DFT results

BiCrSe3 (bismuth chromium selenide) (space group P21/m, monoclinic), T/K = 300 / r2SCAN+rVV10 / phonon thermal conductivity (κph) 4.5 W/m-K / phonon thermal conductivity of the isotopically pure crystal 4.6 W/m-K / κL at 100 nm grain size 2.4 W/m-K / phonon thermal diffusivity 2.9 mm²/s / CV 1.58 MJ/(m³ K) / mode-heat-capacity-weighted average anharmonic linewidth as a percentage of frequency 1.1
In2ZnTe3S (space group P1, triclinic), T/K = 300 / r2SCAN+rVV10 / phonon thermal conductivity (κph) 4.2 W/m-K / phonon thermal conductivity of the isotopically pure crystal 4.3 W/m-K / κL at 100 nm grain size 2.3 W/m-K / phonon thermal diffusivity 3.3 mm²/s / CV 1.28 MJ/(m³ K) / mode-heat-capacity-weighted average anharmonic linewidth as a percentage of frequency 1.5
Zn2MnSe3 (zinc manganese selenide) (space group Cc, monoclinic), T/K = 300 / r2SCAN / κ_lat (a axis) 12 W/m-K / κ_lat (b axis) 11 W/m-K / lattice thermal conductivity along [001] 12 W/m-K
FeCuYBaO5 (space group P4mm, tetragonal), T/K = 300 / r2SCAN+U / κ_lat (a axis) 6.1 W/m-K / κ_lat (b axis) 6.1 W/m-K / lattice thermal conductivity along [001] 2.5 W/m-K
Ba3GeO (space group Pnma), at 300 K / r2SCAN+rVV10 / phonon thermal conductivity (κph) 1.2 W/m-K / phonon thermal conductivity of the isotopically pure crystal 1.2 W/m-K / κL at 100 nm grain size 0.99 W/m-K / phonon thermal diffusivity 0.92 mm²/s / CV 1.31 MJ/(m³ K) / mode-heat-capacity-weighted average anharmonic linewidth as a percentage of frequency 5.2; vs expt.: thermal conductivity = 0.77 W/(m K) (polycrystal, 80.4% dense, 300 K, less the electrons' part, laser flash)
TiSn7O16 (titanium tin oxide) (space group Immm, orthorhombic), T/K = 600 / r2SCAN / phonon thermal conductivity (κph) 11 W/m-K / phonon thermal conductivity of the isotopically pure crystal 11 W/m-K / κL at 100 nm grain size 7.5 W/m-K / phonon thermal diffusivity 3.4 mm²/s / CV 3.20 MJ/(m³ K) / mode-heat-capacity-weighted average anharmonic linewidth as a percentage of frequency 2.4
MgBeSe2 (space group I-42d), at 300 K / r2SCAN / phonon thermal conductivity (κph) 19 W/m-K / phonon thermal conductivity of the isotopically pure crystal 21 W/m-K / κL at 100 nm grain size 8.8 W/m-K / phonon thermal diffusivity 11 mm²/s / CV 1.68 MJ/(m³ K) / mode-heat-capacity-weighted average anharmonic linewidth as a percentage of frequency 0.62
Sr6MgRu2O12 (strontium magnesium ruthenium oxide) (space group C2/m, monoclinic), T/K = 300 / r2SCAN / κ_lat (a axis) 3.2 W/m-K / κ_lat (b axis) 3.7 W/m-K / lattice thermal conductivity along [001] 3.4 W/m-K
AuInS2 (gold indium sulfide) (space group P63/mmc, hexagonal), T/K = 300 / r2SCAN / phonon thermal conductivity (κph) 8.2 W/m-K / phonon thermal conductivity of the isotopically pure crystal 8.2 W/m-K / κL at 100 nm grain size 4.6 W/m-K / phonon thermal diffusivity 5.1 mm²/s / CV 1.59 MJ/(m³ K) / mode-heat-capacity-weighted average anharmonic linewidth as a percentage of frequency 1.7
ZnGeAs2 (space group P-4m2), at 600 K / r2SCAN / κ_lat (a axis) 12 W/m-K / κ_lat (b axis) 12 W/m-K / lattice thermal conductivity along [001] 9.9 W/m-K
AgLaBaTe2S (space group Cmcm, orthorhombic), T/K = 600 / r2SCAN+rVV10 / κ_lat (a axis) 1.1 W/m-K / κ_lat (b axis) 0.79 W/m-K / lattice thermal conductivity along [001] 1.0 W/m-K
RhBa4SbO8 (space group Cmmm, orthorhombic), T/K = 600 / r2SCAN / phonon thermal conductivity (κph) 2.0 W/m-K / phonon thermal conductivity of the isotopically pure crystal 2.0 W/m-K / κL at 100 nm grain size 1.7 W/m-K / phonon thermal diffusivity 0.81 mm²/s / CV 2.50 MJ/(m³ K) / mode-heat-capacity-weighted average anharmonic linewidth as a percentage of frequency 7.8